* NO2 (space group P-1), at 2 GPa: rVV10 volume 11.6 Å^3/atom [measured: NO2 (P21/c) at ambient pressure: volume 13.54 Å³/atom (228 K, diffraction)]
* Ga3AlP2Sb2 (space group Pmm2): HSE06 volume 24.5 Å^3/atom
* MgSe (space group R3m): LDA volume 25.3 Å^3/atom
* CsNaMg2P2 (space group P4mm): PBEsol+D3(BJ) volume 24.7 Å^3/atom
* V2O5 (space group P-1), +2% uniaxial strain along [100]: rVV10 volume 13.4 Å^3/atom [measured: unstrained V2O5 (Pmmn): volume 12.91 Å³/atom (diffraction)]
* SnPbGe2 (space group P3m1): PET-OMat-S (machine-learned potential) volume 31.8 Å^3/atom
* BeCd3Se4 (space group I-42m): PET-MAD-S 1.6 (machine-learned potential) volume 25.3 Å^3/atom
* Rb2LiIrI2Br4 (space group C2/m): r²SCAN volume 33.6 Å^3/atom
* MgRh5 (space group P-62m): r2SCAN+D3(BJ) volume 13.9 Å^3/atom
* HfGaZn (space group Imma): HISS volume 16.4 Å^3/atom
* Sc2NiAl8 (space group P4/mmm): LDA volume 15.8 Å^3/atom
* InGaY2N4 (space group R3m), +1.2% uniaxial strain along [11-20]: PET-OMAD-S+D3(BJ) (machine-learned potential) volume 15.4 Å^3/atom
* VP (space group I4_1md): MS2 volume 13.3 Å^3/atom [measured: VP (P63/mmc): volume 13.62 Å³/atom (diffraction)]
* KLiSe (space group Pnma): PET-OMAD-S (machine-learned potential) volume 23.1 Å^3/atom [measured: KLiSe (P4/nmm): volume 24.62 Å³/atom (diffraction)]
* HfSe2Cl2 (space group P-1): LDA volume 23.3 Å^3/atom
* wurtzite BeO (space group P63mc), +2.4% uniaxial strain along [1-100]: PBEsol volume 7.0 Å^3/atom [measured: unstrained BeO (P63mc): volume 6.90 Å³/atom (diffraction)]